First-principles data

Compound & Space group & System & Functional & Remark & Result & measured \\
\hline
TiCoB2 & P21/c & - & LDA & - & mean density of states in a window of roughly ±0.4 eV centred on EF 0.587 states/eV per atom & - \\
Ga6AlAsSb6 & R3m & -2% biaxial strain in the (0001) plane & PBEsol & - & mean density of states in a window of roughly ±0.4 eV centred on EF 0.046 states/eV per atom; strain energy 9.018 meV/atom; average in-plane stress (tensile positive) -2.589 GPa & - \\
CaCdOS & P6_3mc, no. 186 & - & MACE-MPA-0 (machine-learned potential) & - & GH 30.14 GPa; aggregate Young's modulus Y (VRH) 78.74 GPa; elastic stiffness c11 108.3 GPa; elastic stiffness c12 48.18 GPa; elastic stiffness c13 44.43 GPa; elastic stiffness c33 118.7 GPa & - \\
Rb2CaSe2O8 & R-3m & - & PBEsol & - & bulk modulus B 43 GPa & - \\
HfV2WO10 (hafnium vanadium tungsten oxide) & P4, no. 75 & 2.5 GPa & PBEsol & - & V/N 12.7 Å3/atom & - \\
SrCuMn2F8 & Cmmm & - & HSE06 & doubtful & calculated band gap 2.60 eV & - \\
CsGeBiI6 & P-31m, no. 162 & - & MACE-MPA-0 (machine-learned potential) & - & bulk modulus B 8 GPa & - \\
Cu2MgCl4 (copper magnesium chloride) & Aem2, no. 39 & - & PBEsol+D3(BJ) & doubtful: it includes the strain energy of another functional's geometry & energy relative to the I-42m ordering 22.34 meV/atom & - \\
LiCd2InSe4 (lithium cadmium indium selenide) & I-42m, no. 121 & biaxial ε∥ = +3%, (001) plane & r2SCAN & - & direction-averaged hole mass mh (harmonic mean) 0.408 mₑ; strain energy 5.352 meV/atom; average in-plane stress (tensile positive) 1.019 GPa & - \\
TiC (titanium carbide) & P6_3/mmc, no. 194 & - & rMS-RPBEl & - & V/N 10.9 Å3/atom & TiC (Fm-3m): volume 10.13 Å³/atom (diffraction) \\
Sn3GeSe4 & R3m, no. 160 & - & LDA & doubtful: it includes the strain energy of another functional's geometry & formation energy -0.37 eV per atom & - \\
MnCu4Cd5 & P4/mmm & - & PET-OMat-S (machine-learned potential) & - & softest optical mode frequency at q = 0 (negative if unstable) 48.17 cm⁻¹ & - \\
SrZrTeO6 & P312 & - & WC & - & V/N 14.7 Å3/atom & - \\
Ti2Ta3Si4 & P21/c & on the lattice of Hf2Ta3Si4 & r2SCAN+SOC & - & mean density of states in a window of roughly ±0.4 eV centred on EF 0.429 states/eV per atom & - \\
Al8N4AsP3 & Cm, no. 8 & - & TPSSh & - & calculated minimum direct band gap 0.602 eV & - \\
orthorhombic bismuth(III) selenide & - & -0.75% [010] uniaxial strain & PBEsol & doubtful & direction-averaged hole mass mh (harmonic mean) 0.299 mₑ & unstrained Bi2Se3 (R-3m): hole mass 0.25 m_e (cyclotron mass, B perpendicular to c) \\
BaEuAg2Cu2Ge4 & C222, no. 21 & +2% [001] uniaxial strain & PBEsol & - & largest Ge–ligand distance in the first coordination shell 2.586 angstrom; mean transverse normal strain -0.619 % & - \\
LaAuO2 & Pnnm & +1.5% biaxial strain in the (010) plane & r2SCAN & - & V/N 17.4 Å3/atom & - \\
InAs4Al2N7 & R3m, no. 160 & - & PET-OMAD-S (machine-learned potential) & without LO-TO splitting & ω_max(Γ) 774 cm⁻¹ & - \\
Pt-Co-Pd-Ni compound PtCo2PdNi4 & Pmmm, no. 47 & +0.5% [100] uniaxial strain & EAM (force field) & - & strain energy 0.078 meV/atom; axial stress under uniaxial loading (tensile positive) 0.441 GPa & - \\
C6H6IP & P2_1/m, no. 11 & -1.6% [010] uniaxial strain & TASK & - & calculated minimum direct band gap 3.626 eV & - \\
Ti-Nb-Co compound Ti2Nb3Co5 & P4/mmm, no. 123 & keeping the Ti2Nb3Ru5 lattice & PBEsol+SOC & - & mean density of states in a window of roughly ±0.2 eV centred on EF 1.097 states/eV per atom; largest single-site spin moment (m_max) 1.453 μB; largest orbital moment magnitude on any atom 0.077 μB & - \\
Mo-Co-Ni-Al compound Mo2Co5NiAl4 & I4/mmm, no. 139 & - & PBEsol & - & softest optical mode frequency at q = 0 (negative if unstable) 141.7 cm⁻¹ & - \\
CSe2 (carbon diselenide) & P4_2/mnm, no. 136 & 1 GPa & r2SCAN+D3(BJ) & - & calculated band gap 2.07 eV & - \\